crystal, space group, lab value, theory, remark, ΔHf [eV atom⁻¹]
Ag2AlBa, #166, -, PBE, -, -0.29
ordered W0.5Mo0.5Si2, #141, -, r²SCAN, -, -0.39
AsCuSe2, #115, "AsCuSe2 (phase not stated): formation enthalpy -73.8 kJ/mol (298 K, EMF)", PBEsol, -, 0.00
LuNi4O8Sc, #12, -, PBE, doubtful: it includes the strain energy of another functional's geometry, -1.74
W2ZrSi2, I4/mmm, -, PBEsol, -, -0.29
HfSnO4, P21/m, -, PBE, -, -2.52
CoNiPt2Si4, #6, -, LDA, doubtful: it includes the strain energy of another functional's geometry, -0.71
MoNW, #119, -, PET-OMAD-S (machine-learned potential), -, -0.32
Mo3NbS8, #187, -, PBE+D3(BJ), -, -1.05
Li4O10PbSiTi2, #115, -, WC, doubtful: it includes the strain energy of another functional's geometry, -2.33
fluorite hafnium(IV) oxide, -, "HfO2 (P21/c): formation enthalpy -1145 kJ/mol (298 K, Barin thermochemical tables)", PW91, doubtful: it includes the strain energy of another functional's geometry, -3.46
AgW3, #10, -, PET-OMat-S (machine-learned potential), -, 0.47